First-principles data

With HSE12, we obtain for MgMoN$_2$ (P6$_3$/mmc, No. 194) (+3% biaxial strain in the (0001) plane) a computed smallest direct gap of 2.357 eV. Calculations on HfZr2S3Se3 (P3m1) with HSE06+D3(BJ) yield a computed smallest direct gap of 2.019 eV and a hole mass (harmonic mean over directions) of 0.317 m_e. Calculations on La2Sc2InN5 (R3m) (on the lattice of Y2Sc2InN5) with HISS yield a computed smallest direct gap of 1.474 eV. Experiment gives SrZn2P2 (P-3m1) a smallest direct gap of 1.89 eV (powder, diffuse reflectance). Calculations on SrZn$_2$P$_2$ (I4/mmm, No. 139) with DFT-LDA (remark: doubtful: the gap is so narrow that the bands may be crossed or inverted) yield a computed smallest direct gap of 0.496 eV. With HSE06 hybrid DFT, we obtain for Ca$_3$PbF$_8$ (Pm-3m, No. 221) (+0.8% biaxial strain in the (001) plane) a computed smallest direct gap of 7.026 eV. With evGW@r²SCAN, we obtain for CaSr$_2$Sb$_2$ (P-3m1, No. 164) a computed smallest direct gap of 1.746 eV. With HSE06 hybrid DFT, we obtain for ordered MgSe$_{0.5}$Te$_{0.5}$ (I-42d, No. 122) a computed smallest direct gap of 3.218 eV. Calculations on LaScO$_2$Te (I4mm, No. 107) with HSE06 hybrid DFT yield a computed smallest direct gap of 2.554 eV and a hole mass (harmonic mean over directions) of 0.478 m_e. Calculations on Sc6WO12 (R-3) (+5.4% shear strain between [1-100] and [0001]) with DFT-LDA yield a computed smallest direct gap of 3.202 eV. With RS-DDH, we obtain for BeCu$_2$BrCl$_3$ (Cm, No. 8) (-2.4% biaxial strain in the (010) plane, other dimensions held) a computed smallest direct gap of 4.908 eV. Calculations on RhPS (P2$_1$3, No. 198) (on the lattice of RhPSe) with DSH yield a computed smallest direct gap of 2.128 eV. Calculations on Ruddlesden-Popper Ba2ZrO4 (I4/mmm) (-3% biaxial strain in the (001) plane) with GW (G₀W₀@r²SCAN) yield a computed smallest direct gap of 4.888 eV. With MGGAC, we obtain for BeCu$_2$GeS$_4$ (I-42m, No. 121) a computed smallest direct gap of 1.088 eV. Calculations on BaCaZnBi2 (Cmc21) with SCAN yield a computed smallest direct gap of 0.264 eV. With r²SCAN+D3(BJ)+SOC, we obtain for CsNaLiTaS$_4$ (I-4, No. 82) (at 2 GPa) a computed smallest direct gap of 2.958 eV. Calculations on ordered Zn$_{0.8}$Hg$_{0.2}$Te (R3m, No. 160) with HSE06 hybrid DFT yield a computed smallest direct gap of 1.279 eV and a hole mass (harmonic mean over directions) of 0.261 m_e. Experiment gives LiZnAs (F-43m) a band gap of 1.51 eV (300 K, optical absorption edge). With MS-B86bl, we obtain for LiZnAs (P63mc) a computed smallest direct gap of 0.598 eV. Calculations on K$_2$TlVSe$_4$ (I-42m, No. 121) (at 1 GPa) with AM05 yield a computed smallest direct gap of 1.175 eV. Calculations on CsAgMgTe2 (I-4m2) (+1.5% uniaxial strain along [100]) with B3LYP yield a computed smallest direct gap of 2.870 eV. With GGA-PBEsol, we obtain for Sc$_2$In$_2$GaN$_5$ (R3m, No. 160) a computed smallest direct gap of 1.822 eV. In experiments on unstrained Na2PdC2 (P-3m1), the smallest direct gap is 2.09 eV (powder, diffuse reflectance). With DFT-LDA, we obtain for Na$_2$PdC$_2$ (P-3m1, No. 164) (-2.4% uniaxial strain along [0001]) a computed smallest direct gap of 0.588 eV. With TASK, we obtain for Cd$_5$HgSe$_6$ (P3m1, No. 156) a computed smallest direct gap of 1.238 eV. Calculations on Sc3Ga2N5 (C2/m) with r²SCAN-L yield a computed smallest direct gap of 1.719 eV. With HISS, we obtain for Mg$_3$Zn$_3$S$_2$Te$_4$ (P3m1, No. 156) (on the lattice of Cd3Zn3S2Te4) a computed smallest direct gap of 1.778 eV.